HSE06 run on KMoNO2 (Pbcm, no. 57) finished: calculated electronic band gap = 3.12 eV
r2SCAN run on InLiO6Si2 clinopyroxene finished: hole effective mass in the heaviest direction = 9.53 m_0, vertical energy spacing from the valence band edge to the next band below = 0.22 eV, minimum CB to CB+1 separation ΔE_min around the CBM = 2.72 eV, minimum energy spacing between the highest and second-highest valence bands near the band edge = 0.02 eV, energy separation between the CBM and the opposite-spin conduction band edge = 0.00 eV, energy separation between the VBM and the opposite-spin valence band edge = 0.00 eV
PBEsol run on CaPtSi (I41md, no. 109) finished: ρ(300 K) = 62.5 μΩ-cm
r2SCAN run on LuNi5 (P6/mmm, no. 191) finished: V/N = 12.9 Å^3/atom; vs observed: volume = 13.39 Å³/atom (diffraction)
r2SCAN run on Ac3AlMgS7 (P63, no. 173) finished: formation energy from the elements = -2.19 eV atom⁻¹
r2SCAN run on Ba3O9Te2 (P63/mmc, no. 194) finished: formation energy from the elements = -2.10 eV atom⁻¹
r2SCAN run on GaIr5Sc2Si2 (P4/mbm, no. 127) finished: V/N = 15.1 Å^3/atom
r2SCAN+rVV10, averaged at 300 K run on cubic Cs3Sb (Fm-3m, no. 225) finished: average hole effective mass = 0.96 m_0